Calculated properties

monoclinic FeRuS<sub>4</sub> (P2/m)
functional: DFT-LDA
modulus of rigidity (Hill average): 129.2 GPa
E<sub>VRH</sub>: 314.8 GPa
ν (Hill average): 0.218
longitudinal sound speed in the polycrystalline material: 7.907 km/s
shear sound speed (polycrystalline): 4.748 km/s

GeSn2 (P-3m1), at 1.5 GPa
functional: PW91
theoretical E<sub>g</sub>: 0.0 eV

monoclinic Al<sub>2</sub>As<sub>5</sub>Ga<sub>2</sub>In (Cm), under uniaxial strain of +2% in the [010] direction, other dimensions fixed
functional: DFT (PBE)
directional harmonic mean hole mass ⟨1/m<sub>h</sub>*⟩⁻¹: 0.089 m_0
E(ε) − E(0): 3.365 meV/atom
axial stress under uniaxial loading (tensile positive): 2.202 GPa

tetragonal O<sub>3</sub>S<sub>3</sub>Ti<sub>2</sub>Y<sub>2</sub> (P-4m2)
functional: MACE-MPA-0 (machine-learned potential)
V/N: 18 Å3/atom

tetragonal LaNbO<sub>4</sub> (P-4m2)
functional: DFT (PBE)
V/N: 13 Å3/atom
experiment: LaNbO4 (C2/c): volume 13.85 Å³/atom (diffraction)

monoclinic C<sub>4</sub>Ge<sub>4</sub>Si<sub>5</sub>Sn<sub>3</sub> (Pm)
functional: TPSS
remark: doubtful: it includes the strain energy of another functional's geometry
E<sub>f</sub>: 0.3 eV atom⁻¹

trigonal SSe<sub>5</sub>Sn<sub>3</sub> (P3m1)
functional: rev-vdW-DF2
directional harmonic mean hole mass ⟨1/m<sub>h</sub>*⟩⁻¹: 0.704 m_0

ScAlN2 (P-6m2)
functional: r2SCAN+rVV10
V/N: 12 Å3/atom